Calculated properties

LDA run on IrTiO4, (100) film, film thickness ca. 10 Å, Miller indices {110} in the underlying tetragonal lattice, S substitution at the outermost O positions finished: work function Φ = 6.40 eV
PBE run on Zr2HfS6, neutral S vacancy defect (next to 1 Hf and 2 Zr) in a sheet, 27-atom host supercell finished: work function Φ = 5.08 eV
RPBE run on tetragonal NiO(101) slab [P4_2/mmc], 7.3 Å thin film finished: work function Φ = 4.88 eV; vs experimental value: NiO (Fm-3m): work function = 6.3 eV (photoemission spectroscopy)
PBEsol run on RuNiSi2 [P21], (100) surface, 13.7 Å film finished: work function Φ = 4.45 eV
PBE run on tetragonal Al3NiRu(100) slab [I4mm], 7.6 Å thin film finished: work function Φ = 4.21 eV
PBE run on monoclinic Ag2Pd(100) slab [C2/m], 8.5 Å thin film finished: work function Φ = 4.44 eV
LDA run on 2H-NbSe2, sheet, layer count 2 finished: work function Φ = 5.84 eV; vs experimental value: NbSe2 (P63/mmc): work function = 5.9 eV
PBE run on tetragonal Ga2Zr3(100) slab [P4/mbm], 11.0 Å thin film finished: work function Φ = 3.69 eV
r2SCAN run on C11b NbSi2(001) slab [I4/mmm], 4.1 Å thin film finished: work function Φ = 4.36 eV; vs experimental value: NbSi2 (P6222): work function = 4.18 eV (298 K)
r2SCAN+D3(BJ)-ATM+SOC run on trigonal Sn2CuAu(11-20) slab [P312], 11.0 Å thin film finished: work function Φ = 4.45 eV
LDA run on LiZn [Fd-3m], (001) surface, 7.4 Å film finished: work function Φ = 3.51 eV
optB86b-vdW run on cubic CdO(001) slab [Fm-3m], 14.1 Å thin film finished: work function Φ = 5.08 eV
PBEsol run on Ta2C, (10-10) film, thickness of about 8 Å, with substitution of the outermost Ta by Nb finished: work function Φ = 3.33 eV
rev-vdW-DF2 run on FeC2N2S2 [C2/m], sheet, 2 layers finished: work function Φ = 5.28 eV
revPBE run on orthorhombic PtGe2(010) slab [Pnnm], 12.4 Å thin film finished: work function Φ = 4.34 eV
r2SCAN run on IrCoAl2 [Fm-3m], (110) surface, 4.1 Å film finished: work function Φ = 4.89 eV
r2SCAN run on WTa, (100) film, with a thickness of about 11 Å finished: work function Φ = 4.04 eV
r2SCAN run on orthorhombic TiZrHfN3(010) slab [Imm2], 6.7 Å thin film finished: work function Φ = 2.29 eV
PBE run on rhombohedral MoSiC2(11-20) slab [R3m], 4.7 Å thin film finished: work function Φ = 4.65 eV
PBEsol run on LiCd [R-3m], (10-10) surface, 5.2 Å film finished: work function Φ = 3.56 eV
PBE+D3(BJ) run on TaSe2 [P63/mmc], sheet, 2 layers finished: work function Φ = 5.40 eV; vs experimental value: TaSe2 (P63/mmc): work function = 5.5 eV (film, 4 layers, in-situ ultraviolet photoemission)
r2SCAN run on orthorhombic MnW(010) slab [Cmm2], 8.5 Å thin film (remark: doubtful) finished: work function Φ = 4.81 eV
LDA run on orthorhombic TiGeSi(110) slab [F222], 6.3 Å thin film finished: work function Φ = 4.79 eV
PBEsol run on TiSi [Cmmm], (010) surface, 6.2 Å film finished: work function Φ = 3.64 eV